Simulation summary

compound	symmetry	system	theory	remark	result	experiment
Fe6AlPN2	I-42m	-	DFT (PBE)	-	magnetic moment per atom 0.48 Bohr magnetons per atom	-
low cristobalite (silica)	-	under uniaxial strain of +1.2% in the [100] direction	DFT (PBEsol)	without LO-TO splitting	highest optical phonon frequency at Γ 1191 1/cm	unstrained SiO2 (P41212): highest zone-centre phonon = 1196 cm⁻¹ (powder, infrared spectroscopy)
TiSiC₂	P6₃mc	under biaxial strain of +3% in the (0001) plane, other dimensions fixed	DFT (PBEsol)	-	hole effective mass (harmonic mean over directions) 0.910 m_e; E_strain 26.72 meV atom⁻¹; average in-plane stress (tensile positive) 12.37 GPa	-
rock-salt scandium nitride	-	-	WC	without LO-TO splitting	highest optical phonon frequency at Γ 311 1/cm	ScN (Fm-3m): highest zone-centre phonon = 340.7 cm⁻¹ (film, spectroscopic ellipsometry)